First-principles data

* MnAlSbS (space group R3m): PET-OMat-S (machine-learned potential) (remark: not the ground state) stiffness matrix element C44 16.38 GPa, Poisson's ratio (Voigt–Reuss–Hill average) 0.311, longitudinal wave velocity of the polycrystalline aggregate 4.468 km/s, isotropic aggregate V_S 2.341 km/s, θ_D^el 263.7 K
* NiGe (space group C2/m): r²SCAN volume per atom 13.5 Å³/atom; vs measured: NiGe (Pnma): volume = 13.40 Å³/atom (diffraction)
* SbIn3O6 (space group #11): HSEsol calculated energy gap 1.85 eV
* Pu4As3P (space group Pm-3m): TM density of states within about 0.2 eV of the Fermi energy 3.291 states/eV per atom, spin polarization near the Fermi level 98.12 %, highest spin magnetic moment among all atomic sites 4.915 μ_B